DFT results

compound & space group & case & method & remark & result & experimental value \\
\hline
B-V2O5 & C2/c & - & PET-OMat-S (machine-learned potential) & - & volume per atom 10.7 A^3/atom & V2O5 (Pmmn): volume = 12.65 Å³/atom (diffraction) \\
Na2BeGeSe2S2 & C2 & - & PET-MAD-S 1.6 (machine-learned potential) & - & polycrystalline shear modulus in the Voigt-Reuss-Hill approximation 16.69 GPa; Hill Young's modulus E_H 43.51 GPa; maximum zone-centre phonon frequency ω_max of the modelled cell 562.6 cm⁻¹; enthalpy of mixing ΔH_mix from the I-4 end members Na2BeGeSe4 and Na2BeGeS4 3.375 meV atom⁻¹; isotropic Poisson ratio (VRH) 0.303; longitudinal wave speed c_L in a polycrystal 4.268 km/s & - \\
Li3Ag2AuF6 (lithium silver gold fluoride) & C2/m, #12 & - & HSE06 & - & theoretical E_g 3.32 eV & - \\
YAgP (yttrium silver phosphide) & P-6m2, #187 & - & SevenNet-0 (machine-learned potential) & without LO-TO splitting & highest optical phonon frequency at Γ 237 cm⁻¹ & - \\
Ti4RuPd & P4/mmm & -2% biaxial strain in the (001) plane & HISS & - & volume per atom 15.1 A^3/atom & - \\
BaAgGa3 intermetallic & I4mm, #107 & +0.8% biaxial strain parallel to (001) & r2SCAN & - & electronic DOS in a window of about ±0.2 eV centered on the Fermi energy 0.404 states/eV per atom; strain energy E_s 0.615 meV atom⁻¹; mean in-plane stress σ_∥ (positive = tensile) 0.623 GPa & - \\
CdHg2ZnTe4 (cadmium mercury zinc telluride) & P-4m2, #115 & -2% biaxial strain parallel to (110) & PBEsol & without LO-TO splitting & highest optical phonon frequency at Γ 173 cm⁻¹ & - \\
Ti2As (titanium arsenide) & P4/nmm, #129 & - & PBEsol & - & volume per atom 15.4 A^3/atom & - \\
LiSr2LaSe4 (lithium strontium lanthanum selenide) & P2/m, #10 & - & PBEsol & - & polycrystalline shear wave velocity 2.342 km/s; Debye temperature from elastic constants 256.1 K & - \\
ScPd2In2 intermetallic & P-3m1, #164 & - & r2SCAN & - & electronic DOS in a window of about ±0.2 eV centered on the Fermi energy 0.344 states/eV per atom; ħω_p (directional average) 4.736 eV; in-plane Drude plasma frequency 4.102 eV; Drude ħω_p (c-axis component) 5.800 eV; mean ρ_0 × λ over crystal directions 16.96 10⁻¹⁶ Ω m²; in-plane ρ_0 × λ (⊥ c) 23.04 10⁻¹⁶ Ω m² & - \\
YPSe4 & P-1, #2 & P = 0.5 GPa & HSE06+D3 & without LO-TO splitting & highest optical phonon frequency at Γ 489 cm⁻¹ & - \\
Cd2Si2P3Sb & C2, #5 & - & r2SCAN & - & ΔE_f -0.18 eV/atom & - \\
AlHfBi & P4/nmm & on the lattice of MgHfBi & PET-OMat-S (machine-learned potential) & without LO-TO splitting & highest optical phonon frequency at Γ 210 cm⁻¹ & - \\
TaIrPtNi intermetallic & I-4m2, #119 & - & r2SCAN & without LO-TO splitting & highest optical phonon frequency at Γ 209 cm⁻¹ & - \\
chalcopyrite GaAlAs2 & - & - & r2SCAN & - & volume per atom 22.8 A^3/atom & - \\
SnPb3 intermetallic & P-4m2, #115 & - & PBEsol & - & volume per atom 39.6 A^3/atom & - \\